First-principles data

Q: What does derived from a Pourbaix diagram (r²SCAN+U, with tabulated energies of ions and oxides) give for Mn2Nb2O9 (C2/m)?
A: The highest energy above the Pourbaix hull per Mn atom at pH 0 for potentials from 1.23 to 1.8 V is 1.02 eV.

Q: What does derived from a Pourbaix diagram (r²SCAN, with tabulated energies of ions and oxides) give for BiMnTaO6 (P312) (pH: 0)?
A: The highest energy above the Pourbaix hull per Mn atom at pH 0 for potentials from 1.23 to 1.8 V is 0.97 eV.